Computed values

With N12-SX, we obtain for LaScBi2O6 [R3] a theoretical largest Eg near the Fermi energy of 4.329 eV and a theoretical HOMO-LUMO energy gap ΔEHL of 4.329 eV. With r2SCAN-L, we obtain for In substituting for Ge in Zn2Ge2PAs3 [C2] (1 in 8) a theoretical largest Eg near the Fermi energy of 0.595 eV and a theoretical HOMO-LUMO energy gap ΔEHL of 0.000 eV. With r2SCANh, we obtain for Al2 Ga5 N8 Sc1 [Cm] a theoretical largest Eg near the Fermi energy of 3.646 eV and a theoretical HOMO-LUMO energy gap ΔEHL of 3.646 eV. With SCAN+rVV10, we obtain for lead incorporated on the thallium sublattice (Pb_{Tl}) in S4 Ta1 Tl3 [I-43m] (1 in every 12 substituted) a theoretical largest Eg near the Fermi energy of 2.438 eV and a theoretical HOMO-LUMO energy gap ΔEHL of 0.000 eV. In the lab, undoped S4 Ta1 Tl3 (I-43m) shows a band gap of 2.6 eV. With r2SCAN+D3(BJ)-ATM, we obtain for chlorine incorporated on the oxygen sublattice (Cl_{O}) (5-fold site) in O6 Sr2 Te1 Zn1 [C2/m] (1 in every 24 substituted) a theoretical largest Eg near the Fermi energy of 1.731 eV and a theoretical HOMO-LUMO energy gap ΔEHL of 0.000 eV. As measured, undoped O6 Sr2 Te1 Zn1 (C2/m) has a band gap of 4.14 eV (powder, 298 K, diffuse reflectance). Calculations on terlinguaite (Hg2OCl) with hybrid DFT (HSE06) yield a theoretical largest Eg near the Fermi energy of 2.748 eV and a theoretical HOMO-LUMO energy gap ΔEHL of 2.748 eV. With HISS, we obtain for Cd5 S3 Te2 [Cm] a theoretical largest Eg near the Fermi energy of 1.027 eV and a theoretical HOMO-LUMO energy gap ΔEHL of 1.027 eV. In the lab, CdS0.6Te0.4 (alloy) shows an optical gap of 1.54 eV (film, direct allowed transition, Tauc plot). Calculations on iodine incorporated on the sulfur sublattice (I_{S}) in Cd5 S1 Te4 [I-4m2] (1 in every 5 substituted) with hybrid DFT (HSE06) yield a theoretical largest Eg near the Fermi energy of 1.349 eV and a theoretical HOMO-LUMO energy gap ΔEHL of 0.000 eV.